First-principles data

We ran DFT-PBEsol on Sr2TiNbO6 in I4/m, No. 87 and found that its near-Fermi-level density of states (DOS, window half-width ≈ 0.4 eV) is 0.213 states/eV per atom.
When a (100)-oriented Fe2GaN surface in P2_1, No. 4 (film 8.1 angstroms in thickness) is calculated with DFT-PBEsol, the average nearest-neighbor distance is 1.924 Å, the extent of the slab's atomic coordinates along the surface normal is 7.301 Å and the shortest interatomic distance is 1.794 Å.
When the (110) surface of gupeiite (triiron silicide) (film 5.9 angstroms in thickness) is calculated with WC, the near-Fermi-level density of states (DOS, window half-width ≈ 0.2 eV) is 0.915 states/eV per atom, the spin polarisation in the vicinity of the Fermi level is -39.37 % and the largest on-site spin moment is 2.635 Bohr magnetons.
We ran DFT-r2SCAN on HfZrCN in P3m1 and found that its near-Fermi-level density of states (DOS, window half-width ≈ 0.2 eV) is 0.287 states/eV per atom and its average band velocity magnitude at EF is 5.532 10⁵ m/s.
We ran DFT-PBEsol on silicon replacing aluminum (SiAl) (site 2 of 3) in Ni2Al5 in R-3m, No. 166 (site fraction 1/20) and found that its near-Fermi-level density of states (DOS, window half-width ≈ 0.4 eV) is 0.386 states/eV per atom.
We ran DFT-PBEsol on Mg3Zn3TeSe5 in P31m, No. 157 and found that its bulk modulus B0 is 53 GPa.
When a neutral magnesium monovacancy (VMg) (14-fold site) in Mg3Li2Au in P-3m1, No. 164 (36-atom simulation cell, with respect to the elemental phases) is calculated with DFT-PBEsol, the formation energy E_f is 0.8 eV.
When ZnIn2Te3Se in Cm, No. 8 is calculated with DFT-r2SCAN, the density is 5.479 g/cm3, the average nearest-neighbor distance is 2.604 Å, the a-axis lattice constant is 8.775 Å, the b-axis lattice constant is 8.610 Å, the c-axis length is 7.444 Å and the β angle of the conventional unit cell is 125.3 deg.
When Y3ScB8 in P6/mmm is calculated with DFT-r2SCAN, the E_form is -0.7 eV/atom.
When phosphorus replacing selenium (PSe) in a sheet of molybdenum diselenide (4.17% P doping) is calculated with DFT-PBEsol (remark: doubtful), the E_vac − EF is 5.4 eV.
When arsenic replacing phosphorus (AsP) in TaPO5 in C2/c, No. 15 (site fraction 1/4) is calculated with DFT-PBE (remark: doubtful: it includes the strain energy of another functional's geometry), the substitutional energy is 4.4 eV.
When a neutral hydrogen interstitial (H_{i}) in TaNbN in P3m1, No. 156 (27-atom simulation cell, with respect to the elemental phases) is calculated with RPBE (remark: doubtful: it includes the strain energy of another functional's geometry), the formation energy E_f is 0.3 eV.
When the (010) surface of cotunnite-type CaH2 in Pnma (5.3 Å film) is calculated with DFT-PBEsol, the extent of the slab's atomic coordinates along the surface normal is 4.253 Å and the shortest interatomic distance is 2.086 Å.
When rhombohedral bismuth is calculated with PBEsol+SOC, the near-Fermi-level density of states (DOS, window half-width ≈ 0.2 eV) is 0.124 states/eV per atom.
We ran DFT (LDA) on zinc replacing gallium (ZnGa) (next to 2 As and 2 P) in Ga4P3As in P-4m2, No. 115 (site fraction 1/16) and found that its a-axis lattice constant is 3.836 Å, its c-axis length is 10.96 Å, its ⟨d⟩ from the doped site to its 4 NNs is 2.356 Å and its change in cell volume per atom is -0.284 %.
We ran PW91 on a (001)-oriented orthorhombic molybdenum digermanide surface (film 12.8 angstroms in thickness) and found that its near-Fermi-level density of states (DOS, window half-width ≈ 0.2 eV) is 0.371 states/eV per atom.
We ran PET-OMat-S (machine-learned potential) on a neutral germanium monovacancy (VGe) (site 2 of 2) in BaSrRh4Ge4 in C2/m, No. 12 (30-atom simulation cell, with respect to the elemental phases) and found that its formation energy E_f is 2.4 eV.
We ran DFT-PBEsol on a neutral In vacancy (site 2 of 2) in InAl2N3 in P3m1 (36-atom cell) and found that its mean outward relaxation of the nearest neighbours around the defect is 0.031 Å and its maximum change in position of a host atom is 0.218 Å.
When Ge2As2Te5 in P-3m1, No. 164 is calculated with rev-vdW-DF2, the a-axis lattice constant is 4.144 Å and the c-axis length is 16.69 Å. Experimentally, it has a = 4.084, c = 17.01 Å (trigonal).
When trigonal lithium niobate is calculated with PET-OMat-S (machine-learned potential), the V/N is 11 Å³/atom. When it is measured, the volume is 10.62 Å³/atom (293 K, diffraction).
We ran DFT-PBEsol on the (010) surface of KScBr4 in Cmmm (15.9 Å film) and found that its E_surf is 0.1 J/m^2.
We ran DFT-PBE on CaPd3O4 in Pm-3n and found that its near-Fermi-level density of states (DOS, window half-width ≈ 0.4 eV) is 0.179 states/eV per atom.
When a (11-20)-oriented IrCuAl3 surface in P3m1, No. 156 (film 8.4 angstroms in thickness) is calculated with SevenNet-l3i5 (machine-learned potential), the E_surf is 1.4 J/m^2.
We ran DFT-PBEsol on wulfenite (lead molybdate) in I4_1/a, No. 88 and found that its E_form is -1.9 eV/atom. Experimentally, it has a formation enthalpy of -1051.9 kJ/mol (wulfenite, 298.15 K).
We ran DFT (LDA) on a sheet of InS in C2/m (2 layers) and found that its electron affinity is 4.2 eV.
We ran DFT-PBE on a slab model of the (010) surface of W2GeSi3 (film thickness ca. 12 Å, Miller indices {110} in the underlying tetragonal lattice, Pt substitution at the outermost Ge positions) and found that its average nearest-neighbor distance is 2.574 Å, its vertical distance between the top and bottom atoms is 9.884 Å and its minimum distance d_min from a substitution site to any atom in the rest of the slab is 2.606 Å.
We ran r2SCAN+rVV10 on a (010)-oriented titanium monosilicide surface in Cmmm, No. 65 (film 6.2 angstroms in thickness) (remark: doubtful: it includes the strain energy of another functional's geometry) and found that its E_surf is 1.4 J/m^2.
We ran DFT-PBEsol on a (0001)-oriented hcp copper surface (film 8.2 angstroms in thickness) and found that its computed bandgap is 0.0 eV. Measurements on bulk Cu (phase not stated) find a band gap of 0 eV (a metal, no gap).
We ran PW91 on hcp Re in P63/mmc and found that its near-Fermi-level density of states (DOS, window half-width ≈ 0.2 eV) is 0.816 states/eV per atom.
When HfTiB4 in Immm is calculated with PET-OMAD-S (machine-learned potential), the vt (polycrystal) is 5.236 km s⁻¹ and the elastic-constant Debye temperature TD is 818.4 K.
We ran WC on a (110)-oriented cubic double perovskite BYNO surface (film 8.9 angstroms in thickness) and found that its electron affinity is 2.7 eV.
We ran DFT-PBEsol on N substituting for C in TaNbC2 in R-3m (1 in 14) and found that its near-Fermi-level density of states (DOS, window half-width ≈ 0.4 eV) is 0.331 states/eV per atom.